Computed values

| Compound | Symmetry | Method | Result | measured |
|---|---|---|---|---|
| Fe12ZnInGe2 | I4/mmm | DFT (r2SCAN) | calculated density 8.243 g/cm³; mean nearest-neighbor separation 2.577 angstrom; a-axis lattice constant 5.245 angstrom; length of lattice vector c 14.58 angstrom; mean interatomic distance between zinc and its 12 nearest neighbouring atoms 2.609 angstrom; mean interatomic distance between indium and its 12 nearest neighbouring atoms 2.650 angstrom | - |
| In4Sn4BiSb3 | P3m1 | DFT (r2SCAN) | calculated density 7.005 g/cm³; mean nearest-neighbor separation 3.034 angstrom; a-axis lattice constant 8.672 angstrom; length of lattice vector c 5.490 angstrom; mean interatomic distance between antimony and its 6 nearest neighbouring atoms 3.050 angstrom; mean interatomic distance between bismuth and its 6 nearest neighbouring atoms 3.119 angstrom | - |
| MgAgLa4HgSn | Pmmm | DFT (r2SCAN) | calculated density 6.965 g/cm³; mean nearest-neighbor separation 3.368 angstrom; a-axis lattice constant 4.193 angstrom; lattice constant b 7.534 angstrom; length of lattice vector c 7.601 angstrom; mean interatomic distance between magnesium and its 14 nearest neighbouring atoms 3.659 angstrom | - |
| TaTiNb₁₆ | C2/m, monoclinic | DFT (PBEsol) | calculated density 9.088 g/cm³; mean nearest-neighbor separation 2.817 angstrom; a-axis lattice constant 10.32 angstrom; lattice constant b 9.801 angstrom; length of lattice vector c 6.533 angstrom; angle between the a and c axes of the conventional cell 108.4 deg | - |
| Sc₄Mn₄PbSi₃ | I4mm, tetragonal | DFT (r2SCAN) | calculated density 5.208 g/cm³; mean nearest-neighbor separation 2.703 angstrom; a-axis lattice constant 5.600 angstrom; length of lattice vector c 14.05 angstrom; mean interatomic distance between lead and its 9 nearest neighbouring atoms 2.831 angstrom; mean interatomic distance between silicon and its 9 nearest neighbouring atoms 2.755 angstrom | - |
| Ti₃RhIr₈ | P2/m, monoclinic | DFT (r2SCAN) | calculated density 17.34 g/cm³; mean nearest-neighbor separation 2.716 angstrom; a-axis lattice constant 5.443 angstrom; lattice constant b 3.846 angstrom; length of lattice vector c 8.601 angstrom; angle between the a and c axes of the conventional cell 108.3 deg | - |
| Sc5SbP3Se | Cm | DFT (r2SCAN) | calculated density 4.203 g/cm³; mean nearest-neighbor separation 2.647 angstrom; a-axis lattice constant 12.19 angstrom; lattice constant b 5.493 angstrom; length of lattice vector c 8.620 angstrom; angle between the a and c axes of the conventional cell 134.8 deg | - |
| Sr₄Cu₃Pd | Pm, monoclinic | DFT (PBEsol) | calculated density 4.442 g/cm³; mean nearest-neighbor separation 2.785 angstrom; a-axis lattice constant 7.450 angstrom; lattice constant b 4.293 angstrom; length of lattice vector c 7.964 angstrom; angle between the a and c axes of the conventional cell 108.1 deg | - |
| Cs₃RbTl₂Cl₁₀ | Pmm2, orthorhombic | hybrid DFT (HSE06) | calculated density 3.414 g/cm³; mean nearest-neighbor separation 2.790 angstrom; a-axis lattice constant 7.888 angstrom; lattice constant b 7.875 angstrom; length of lattice vector c 9.766 angstrom; mean interatomic distance between cesium and its 10 nearest neighbouring atoms 3.777 angstrom | - |
| ZnCu₄NiSe₈ | R3m, rhombohedral | DFT (r2SCAN) | calculated density 6.227 g/cm³; mean nearest-neighbor separation 2.358 angstrom; a-axis lattice constant 7.279 angstrom; length of lattice vector c 17.61 angstrom; mean interatomic distance between zinc and its 4 nearest neighbouring atoms 2.550 angstrom; mean interatomic distance between copper and its 4 nearest neighbouring atoms 2.444 angstrom | - |
| La2Rh5B4 | Fmmm | DFT (r2SCAN) | calculated density 8.840 g/cm³; mean nearest-neighbor separation 2.316 angstrom; a-axis lattice constant 5.521 angstrom; lattice constant b 10.05 angstrom; length of lattice vector c 11.31 angstrom; mean interatomic distance between rhodium and its 4 nearest neighbouring atoms 2.169 angstrom | a = 5.515, b = 9.964, c = 11.343 Å (diffraction, on the paper's own axes) |
| Ba₂Sr₄N₃H₃ | C2/m, monoclinic | hybrid DFT (HSE06) | calculated density 4.477 g/cm³; mean nearest-neighbor separation 2.625 angstrom; a-axis lattice constant 6.546 angstrom; lattice constant b 11.38 angstrom; length of lattice vector c 6.672 angstrom; angle between the a and c axes of the conventional cell 91.08 deg | - |
| Ag₂Zn₂AlGaSe₆ | P1, triclinic | hybrid DFT (HSE06) | calculated density 5.202 g/cm³; mean nearest-neighbor separation 2.441 angstrom; a-axis lattice constant 7.096 angstrom; lattice constant b 7.100 angstrom; length of lattice vector c 7.177 angstrom; mean interatomic distance between gallium and its 4 nearest neighbouring atoms 2.438 angstrom | - |
| YAlO₃ | Imma, orthorhombic | DFT (r2SCAN) | calculated density 5.385 g/cm³; mean nearest-neighbor separation 1.956 angstrom; a-axis lattice constant 5.202 angstrom; lattice constant b 7.412 angstrom; length of lattice vector c 5.243 angstrom; mean interatomic distance between yttrium and its 12 nearest neighbouring atoms 2.629 angstrom | YAlO3 (Pnma): density = 5.37 g/cm³ (298 K, Ce-activated) |
| Sr₄Ir₂NiPtGa₈ | Cm, monoclinic | DFT (r2SCAN) | calculated density 7.579 g/cm³; mean nearest-neighbor separation 2.640 angstrom; a-axis lattice constant 8.309 angstrom; lattice constant b 14.51 angstrom; length of lattice vector c 5.997 angstrom; angle between the a and c axes of the conventional cell 110.4 deg | - |
| Ca₃EuGe₂As₄ | Cm, monoclinic | DFT (PBEsol) | calculated density 4.994 g/cm³; mean nearest-neighbor separation 2.687 angstrom; a-axis lattice constant 19.09 angstrom; lattice constant b 3.972 angstrom; length of lattice vector c 6.290 angstrom; angle between the a and c axes of the conventional cell 90.34 deg | - |
| Ru₂Co₄NiPtAl₈ | I4/mmm, tetragonal | DFT (PBEsol) | calculated density 7.682 g/cm³; mean nearest-neighbor separation 2.489 angstrom; a-axis lattice constant 8.157 angstrom; length of lattice vector c 5.896 angstrom; mean interatomic distance between nickel and its 8 nearest neighbouring atoms 2.516 angstrom; mean interatomic distance between platinum and its 8 nearest neighbouring atoms 2.559 angstrom | - |
| La₄PoTe₃ | Pm-3m, cubic | DFT (r2SCAN) | calculated density 6.833 g/cm³; mean nearest-neighbor separation 3.266 angstrom; a-axis lattice constant 6.533 angstrom; mean interatomic distance between polonium and its 6 nearest neighbouring atoms 3.266 angstrom; mean interatomic distance between tellurium and its 6 nearest neighbouring atoms 3.266 angstrom | - |
| Mn₆AlGa | P4/mmm, tetragonal | DFT (PBEsol) | calculated density 7.852 g/cm³; mean nearest-neighbor separation 2.446 angstrom; mean interatomic distance between gallium and its 12 nearest neighbouring atoms 2.571 angstrom; mean interatomic distance between aluminum and its 12 nearest neighbouring atoms 2.573 angstrom | - |
| Ti3Te2Se | C2/m | r2SCAN+D3(BJ) | calculated density 6.234 g/cm³; mean nearest-neighbor separation 2.661 angstrom; a-axis lattice constant 14.83 angstrom; lattice constant b 4.941 angstrom; length of lattice vector c 6.945 angstrom; angle between the a and c axes of the conventional cell 90.31 deg | - |
| SrCa3Zr4O12 | P-42m | hybrid DFT (HSE06) | calculated density 4.764 g/cm³; mean nearest-neighbor separation 2.162 angstrom; a-axis lattice constant 5.682 angstrom; length of lattice vector c 8.256 angstrom; mean interatomic distance between strontium and its 8 nearest neighbouring atoms 2.715 angstrom; mean interatomic distance between calcium and its 8 nearest neighbouring atoms 2.668 angstrom | - |
| Ni₄Cu₄AlIn₅ | Amm2, orthorhombic | DFT (r2SCAN) | calculated density 8.870 g/cm³; mean nearest-neighbor separation 2.594 angstrom; a-axis lattice constant 4.394 angstrom; lattice constant b 4.393 angstrom; length of lattice vector c 21.14 angstrom; mean interatomic distance between aluminum and its 14 nearest neighbouring atoms 2.829 angstrom | - |
| TaFeP | Pnma, orthorhombic | DFT (r2SCAN) | calculated density 11.90 g/cm³; mean nearest-neighbor separation 2.345 angstrom; a-axis lattice constant 6.086 angstrom; lattice constant b 3.569 angstrom; length of lattice vector c 6.882 angstrom; mean interatomic distance between tantalum and its 15 nearest neighbouring atoms 2.803 angstrom | - |
| HfZrMn3Ge4 | Fmm2 | DFT (PBEsol) | calculated density 8.978 g/cm³; mean nearest-neighbor separation 2.522 angstrom; a-axis lattice constant 5.077 angstrom; lattice constant b 8.814 angstrom; length of lattice vector c 11.99 angstrom; mean interatomic distance between hafnium and its 15 nearest neighbouring atoms 2.972 angstrom | - |